DFT results

compound, symmetry, functional, result, lab value
cubic BaMnVF6, No. 216, PBE, cell volume per atom 16.1 Å³ per atom, -
WO3, R3, r2SCAN+rVV10, cell volume per atom 13.0 Å³ per atom, WO3 (P21/c): volume = 13.24 Å³/atom (diffraction)
orthorhombic Cs2WO3Te, No. 36, r2SCAN+rVV10, bulk modulus 15 GPa, -
Li11Pd4, P-6m2, r2SCAN, cell volume per atom 14.4 Å³ per atom, -
ZrPd2Zn, P63/mmc, r2SCAN, total magnetic moment per atom 0.00 μ_B/atom, -
C5H7S2Cl, P21/m, r2SCAN+D4, cell volume per atom 11.5 Å³ per atom, -
tetragonal LiZrRhPb, No. 99, r2SCAN, total magnetic moment per atom 0.00 μ_B/atom, -
cubic Cs2TeF6, No. 225, GW (G0W0 from r2SCAN), calculated electronic band gap 7.45 eV, -